DFT results

Task: estimate the DFT (PBE) result for In7PAs6 in R3m.
Answer: V/N 29.1 Å³ per atom

Q: What does SevenNet-l3i5 (machine-learned potential) give for proustite (Ag₃AsS₃) (ε_[0001] = +3%, uniaxial) (remark: doubtful: it relaxed to a cell whose proportions differ from the given one's by over 8%)?
A: The V/N is 23.4 Å³ per atom.
Experiment gives unstrained Ag3AsS3 (R3c) a volume of 20.98 Å³/atom (diffraction).

Task: estimate the MACE-MPA-0 (machine-learned potential) result for InS in I4/mcm.
Answer: V/N 27.0 Å³ per atom
As measured, InS (Pnnm) has a volume of 23.29 Å³/atom (diffraction).

Task: estimate the DFT (PBEsol) result for PdSn in Pnma, No. 62.
Answer: V/N 19.0 Å³ per atom
Experiment gives PdSn (Pnma) a volume of 18.74 Å³/atom (diffraction).

Task: estimate the rigid-ion Morse (force field) result for TiSi₂O₆ in C2, No. 5 (+0.75% (001) biaxial strain).
Answer: V/N 14.6 Å³ per atom

Q: What does GFN1-xTB (tight binding) give for SnSi₅ in P3m1, No. 156?
A: The V/N is 23.4 Å³ per atom.

Q: What does DFT (PBEsol) give for Cu₃SbS₄ in I-43m, No. 217?
A: The V/N is 16.6 Å³ per atom.
As measured, Cu3SbS4 (I-42m) has a volume of 19.49 Å³/atom (diffraction).

Q: What does DFT-LDA give for WMoN₂ in Pnnm, No. 58 (remark: doubtful: the cells may differ in a second way, such as a distortion that only some of them made, so their differences needn't come from the stated change)?
A: The V/N is 9.8 Å³ per atom.

Q: What does PBEsol+D3 give for Ga₂PAs in Cm, No. 8?
A: The V/N is 21.4 Å³ per atom.

Task: estimate the PET-OMAD-S (machine-learned potential) result for beta′-AgZn (ε_[111] = -0.5%, uniaxial).
Answer: V/N 15.1 Å³ per atom
Measurements on unstrained AgZn (Pm-3m) find a volume of 15.72 Å³/atom (diffraction).

Task: estimate the PET-MAD-S 1.6+D3(BJ) (machine-learned potential) result for In2AlSb3 in P3m1.
Answer: V/N 32.5 Å³ per atom

Q: What does SCAN give for A-type Lu₂O₃?
A: The V/N is 12.6 Å³ per atom.
When Lu2O3 (I213) is measured, the volume is 14.02 Å³/atom (diffraction).